Simulation summary

formula & space group & case & functional & remark & result & experiment \\
\hline
Mg3Zn2CdO6 & P31m, #157 & Cu-for-Zn substitution (Cu_Zn), on 1 of 6 sublattice sites & vdW-DF-C09 & doubtful: it includes the strain energy of another functional's geometry & substitutional energy 2.90 eV & - \\
Au2AlSn & P-6m2, #187 & (11-20) surface, 8.2 Å thin film & LDA & doubtful: it includes the strain energy of another functional's geometry & γ_surf 0.99 J m⁻² & - \\
RhCo & Amm2, #38 & (010) surface, 7.4 Å thin film & PBE & - & computed bandgap 0.00 eV & - \\
2H-WSSe & - & 2D sheet, 1-layer-thick film & PBE+D3(BJ) & doubtful & average electron effective mass 0.69 m0 & - \\
Hf3ZrO8 & I-42m & neutral Hf vacancy (site 1 of 2), 24-atom cell, from the pure elements & PBEsol & - & energy of formation 17.04 eV & - \\
Si4C3Ge & Cm & - & PBE & - & density of states within about 0.4 eV of the Fermi energy 0.129 states/eV per atom & - \\
hexagonal Li3Sb & P63/mmc, #194 & (0001) surface, 4.2 Å thin film & PBE0@PBE & - & VBM depth below vacuum 3.77 eV & Li3Sb (α, Na3As type, P63/mmc): ionisation energy 3.9 eV (photoemissive threshold) \\
M'-type YTaO4 & - & (010) surface, 16.6 Å thin film & PBE & - & γ_surf 0.59 J m⁻² & - \\
Mg3ZnO4 & Pm-3m & neutral Zn vacancy, 32-atom cell, from the pure elements & RPBE & doubtful: it includes the strain energy of another functional's geometry & energy of formation 3.97 eV & - \\
Ta2NbN3 & P-62m, #189 & (10-10) surface, 13.5 Å thin film & PET-MAD-S 1.6 (machine-learned potential) & - & γ_surf 3.25 J m⁻² & - \\
MnP & Pnma, #62 & - & PBE & - & density of states within about 0.2 eV of the Fermi energy 0.504 states/eV per atom; spin polarization near E_F -49.62 %; largest on-site spin moment 1.550 μB & ordered moment 1.3 μB (for Mn) \\
ordered AlP0.5As0.5 & R3m, #160 & neutral As-on-P antisite defect (As_P), +1.2% biaxial strain in the (0001) plane (cubic {111}), 52-atom supercell, referenced to the pure elements & PBEsol & - & energy of formation 0.23 eV & - \\
Cs2SnI6 & Fm-3m & (111) surface, 13.9 Å film & AM05 & - & E_vac − E_CBM 5.02 eV & - \\
Ba2TiNbO6 & Cmmm, #65 & N-for-O substitution (N_O) (next to 2 Ti), on 1 of 18 sublattice sites & r2SCAN & - & cell length a 8.102 Å; length of lattice vector b 8.099 Å; unit cell dimension c 4.076 Å; average bond length at the dopant site (2 nearest neighbors) 1.907 Å; ΔV/V (per-atom volumes) 0.636 % & - \\
Li16Nb2N8O & R-3 & neutral Li vacancy (next to 6 Li and 4 N), 27-atom cell, from the pure elements & PBE & - & energy of formation 2.70 eV & - \\
BiRuO3 & R3c & Cd substituting for Bi, 1 in 6 & PBE & - & density of states within about 0.4 eV of the Fermi energy 0.675 states/eV per atom & - \\